Simulation summary

Task: estimate the PBEsol result for Rh3Hf2Y in P4/mmm.
Answer: min. optical phonon freq. at Γ (imag. as negative) 54.07 cm⁻¹

Q: What does LDA give for a (10-10)-oriented wurtzite boron phosphide surface (16.5 Å slab) (remark: doubtful: it includes the strain energy of another functional's geometry)?
A: The surface energy per unit area is 1.78 J/m2.

Task: estimate the r2SCAN result for a neutral Mg vacancy in Na2MgZrSe4 in P2/m (32-atom cell).
Answer: mean outward relaxation of the nearest neighbours around the defect 0.061 Å and maximum host-atom displacement 0.093 Å

Task: estimate the HSE06 result for GaS (gallium(II) sulfide) in I4/mcm.
Answer: computed electronic band gap 0.72 eV
In experiments on GaS (layered hexagonal, P63/mmc), the band gap is 2.52 eV (photoconductivity spectroscopy).

Task: estimate the HSE06 result for the (010) surface of Ba4AuAg2 in C2/m (12.0 Å film) (remark: doubtful: it includes the strain energy of another functional's geometry).
Answer: surface energy per unit area 0.43 J/m2

Task: estimate the HSE06 result for a substitutional Ge impurity at the In site (GeIn) in InSc2YN4 in Cmmm (1-in-6 replacement) (remark: doubtful).
Answer: substitutional energy 1.30 eV

Task: estimate the HSE06 result for the (100) surface of HfPd2Cu in I4/mmm (5.9 Å film) (remark: doubtful: it includes the strain energy of another functional's geometry).
Answer: surface energy per unit area 2.02 J/m2

Q: What does r2SCAN give for the (11-20) surface of Fe in P6/mmm (7.6 Å film) (remark: doubtful)?
A: The surface energy per unit area is 2.35 J/m2.
In experiments on Fe (Im-3m), the mean surface energy is 2.1 J/m² (generally measured just below the melting point).

Task: estimate the HSE06 result for Sb substituting for Bi (site 1 of 2) in Bi3AsS6 in Cmc21 (8.33% Sb) (remark: doubtful: the cells may differ in a second way, such as a distortion that only some of them made, so their differences needn't come from the stated change).
Answer: a 10.90 Å, cell parameter along the b axis 13.94 Å, lattice parameter c 7.080 Å, mean distance between the dopant and its 7 nearest neighbours 3.100 Å and lattice volume change on a per-atom basis 1.835 %

Q: What does r2SCAN+rVV10 give for a substitutional Fe impurity at the Ti site (FeTi) (6-fold site) in 413 MAX phase AlTi4N3 (with 4.17% iron) (remark: doubtful: the moment doesn't fit the electron count, so bands are partly filled on this k-mesh)?
A: The net magnetic moment of the simulation cell (spin only) is 4.4 Bohr magnetons and the max. atomic spin moment m_s is 3.415 Bohr magnetons.

Q: What does r2SCAN give for the (110) surface of Nb3In in P4/mmm (12.0 Å film)?
A: The mean nearest-neighbor separation is 2.800 Å, the film thickness (nucleus to nucleus) is 10.38 Å and the minimum interatomic distance is 2.712 Å.

Q: What does M05-2X give for a neutral S monovacancy (VS) in ordered MoS0.5Se1.5 in Pmm2 (simulation box of 48 atoms)?
A: The computed largest energy gap near the Fermi level is 2.957 eV and the computed energy gap between occupied and unoccupied states is 2.957 eV.

Task: estimate the HSE06 result for a neutral O monovacancy (VO) (site 1 of 6) in NbTaO5 in C2 (vs. pure elements, 28 atoms/cell) (remark: doubtful: it includes the strain energy of another functional's geometry).
Answer: E_form 6.68 eV

Q: What does PBEsol give for NaCsPo in P4/nmm?
A: The ΔH_f is -0.89 eV atom⁻¹.

Q: What does r2SCAN give for a (10-10)-oriented Ag7Au2 surface in P-62m (13.7 Å slab)?
A: The surface energy per unit area is 0.92 J/m2.

Q: What does PET-OMAD-S (machine-learned potential) give for a neutral Ca interstitial (Ca_i) in Ga4CoCa in P2_1/m (vs. pure elements, 24 atoms/cell)?
A: The E_form is 1.41 eV.

Task: estimate the r2SCAN result for Al3AuY3Ge2 in P-62m.
Answer: volume per atom 20.3 A^3/atom

Q: What does HSE06+D3 give for ordered Al0.5Ga1.5Te5 in P1?
A: The enthalpy of mixing ΔH_mix from the C2/m end members Al2Te5 and Ga2Te5 is 0.174 meV atom⁻¹.

Q: What does optB86b-vdW give for a substitutional Pt impurity at the Pd site (Pt_Pd) in Pd3V in P6_3/mmc (1-in-18 replacement)?
A: The density of states N(E) averaged over approximately E_F ± 0.4 eV is 0.956 states/eV per atom, the near-E_F spin polarization is 47.25 %, the net magnetic moment of the simulation cell (spin only) is 6.498 Bohr magnetons and the max. atomic spin moment m_s is 1.000 Bohr magnetons.

Q: What does HSE06 give for a neutral Ga monovacancy (VGa) in Ga2Ir2La in I4/mmm (simulation box of 25 atoms)?
A: The density of states N(E) averaged over approximately E_F ± 0.4 eV is 0.410 states/eV per atom.

Task: estimate the HSE06 result for V substituting for Nb in NbMoSeTe3 in P3m1 (1 in 4).
Answer: net magnetic moment of the simulation cell (spin only) 2.004 Bohr magnetons and max. atomic spin moment m_s 1.946 Bohr magnetons

Task: estimate the HSE06 result for a substitutional Sb impurity at the Al site (SbAl) in MnAl (manganese aluminum) in P4/mmm (1-in-16 replacement) (remark: doubtful).
Answer: net magnetic moment of the simulation cell (spin only) 52.44 Bohr magnetons

Task: estimate the PBEsol result for FePt2Zn in P4/mmm.
Answer: bulk modulus B 216 GPa

Task: estimate the HSE06 result for Bi4Pt3NiTi3 in Cm.
Answer: enthalpy of mixing ΔH_mix from the I-42m end members Ti3Pt4Bi4 and Ti3Ni4Bi4 5.800 meV atom⁻¹